Q: What does PBEsol give for ZnZrF6 [R-3]?
A: The heat of formation is -3.21 eV per atom.

Task: estimate the r²SCAN0 result for NaCl-type cadmium monosulfide.
Answer: calculated band gap 2.24 eV
When CdS (P63mc) is measured, the band gap is 2.42 eV.

Q: What does r2SCAN give for Sn3Ge2 [Imm2] (-0.5% uniaxial strain along [001])?
A: The unit cell dimension a is 4.399 Å, the unit cell dimension b is 22.08 Å, the c lattice constant is 6.157 Å, the calculated density is 5.569 g/cm³, the mean nearest-neighbour distance is 2.624 Å and the distance from tin to the closest atom in its first coordination shell is 2.653 Å.

Task: estimate the PBEsol+DMFT result for Ba2CoAuN [P4/mmm].
Answer: largest lasting magnetic moment of any d shell in the paramagnetic regime 1.146 μ_B, largest instantaneous d-shell magnetic moment 1.825 μ_B and ratio of the quasiparticle effective mass to the band mass 3.001

Task: estimate the r2SCAN result for the W-Mo compound W5Mo7 [P2/m] (-1% biaxial strain parallel to (001)).
Answer: R at 589 nm 59.44 %, extinction coefficient at 589 nm 3.800, refractive index n (λ = 193 nm) 1.201 and extinction coefficient at 193 nm 3.438

Q: What does r2SCAN give for the Fe-Co-Ni compound FeCoNi3 [R3m] (at a pressure of 8 GPa)?
A: The N(E) within ~0.2 eV of EF is 0.852 states/eV per atom, the near-EF spin polarization is -69.02 % and the maximum local spin moment is 2.787 μ_B.

Q: What does PET-OMat-S (machine-learned potential) give for Co6Pt2FeNi [Amm2]?
A: The K0 is 133 GPa.

Task: estimate the LDA result for BaPd2Ga [R-3m] (-1% biaxial strain in the (0001) plane).
Answer: N(E) within ~0.2 eV of EF 0.465 states/eV per atom and mean magnitude of the group velocity on the Fermi surface 5.198 10⁵ m/s